DFT results

| crystal | space group | case | theory | remark | result | measured |
|---|---|---|---|---|---|---|
| HfGeSe₄ | I4₁/a, no. 88 | - | SCAN+rVV10 | - | DOS near EF (about ±0.4 eV) 0.239 states/eV per atom | - |
| Hf₃ZrSe₈ | P2/m, no. 10 | - | r²SCAN | without LO-TO splitting | highest optical phonon frequency at Γ 261 cm⁻¹ | - |
| Mo₂Mn₃Si | R3̄m, no. 166 | - | r²SCAN | - | DOS near EF (about ±0.2 eV) 0.684 states/eV per atom; spin polarization near the Fermi level 58.29 %; highest spin magnetic moment among all atomic sites 1.862 μB | - |
| ZrPtPdMg | F4̄3m, no. 216 | - | SevenNet-0 (machine-learned potential) | - | cell volume per atom 17.7 A^3/atom | - |
| TaZr₃Ti₂N₆ | P3̄m1, no. 164 | - | GGA-PBEsol | without LO-TO splitting | highest optical phonon frequency at Γ 559 cm⁻¹ | - |
| GeSiO₄ | Cmmm, no. 65 | at 6 gigapascals | WC | - | computed direct gap Eg,dir 3.431 eV | - |
| CdMg2ZnSeTe3 | Amm2 | - | GGA-PBEsol | - | hole effective mass mh* harmonically averaged over directions 0.289 m_e; polycrystalline shear modulus in the Voigt-Reuss-Hill approximation 14.78 GPa; Young's modulus (Voigt–Reuss–Hill average) 39.62 GPa; Hill-averaged Poisson ratio 0.340; vL (polycrystal) 3.604 km s⁻¹ | - |
| Ti₃C₂Ge MAX phase | - | +1.6% (0001) biaxial strain, out-of-plane dimension fixed | GGA-PBEsol | - | electrical resistivity at 300 K 16.7 uOhm cm | unstrained Ti3C2Ge (P63/mmc): resistivity 26 μΩ cm (295 K) |
| NbWAl | Imma, no. 74 | - | MS-PBEl | doubtful: it includes the strain energy of another functional's geometry | E_f -0.10 eV per atom | - |
| CsNa₂CuS₂ | I4/mmm, no. 139 | - | GGA-PBEsol | - | mean electronic dielectric constant ε∞ 3.861; polarization-averaged long-wavelength refractive index 1.965; linear birefringence (e-ray index minus o-ray index) 0.168 | - |
| HfZr₂Ru₃ | P4/mmm, no. 123 | - | WC | - | DOS near EF (about ±0.4 eV) 0.358 states/eV per atom | - |
| MgCd₂S₃ | P3m1, no. 156 | (0001) in-plane biaxial strain of -1% | r²SCAN | - | low-frequency dielectric constant 7.9 | - |
| Mg2HgZn2Se5 | R3m | +3% uniaxial strain along [11-20], other dimensions held | PET-OMat-S+D3(BJ) (machine-learned potential) | - | elastic strain energy 5.525 meV per atom; uniaxial normal stress (compression negative) 2.276 GPa | - |
| Cd2ZnSe2Te | I-4m2 | - | HSE | - | computed bandgap 1.43 eV | - |
| SrPbSe₂ | P4/mmm, no. 123 | - | PET-OMat-S (machine-learned potential) | - | E_f -1.32 eV per atom | - |
| Al3PAs2 | Pmm2 | - | N12 | - | E_f -0.38 eV per atom | - |